compound	space group	system	theory	V/N [Å³ per atom]	experiment
B2NP	P-6m2	at 2 GPa	PBE+D3(BJ)	12.3	-
AuCo2BiO4	C2/m	-	DFT (PBEsol)	12.0	-
Pt	#229	-	CHGNet 0.3.0 (machine-learned potential)	16.0	Pt (Fm-3m): volume 15.08 Å³/atom (diffraction)
La3Co4In4	#12	-	DFT (PBE)	21.8	-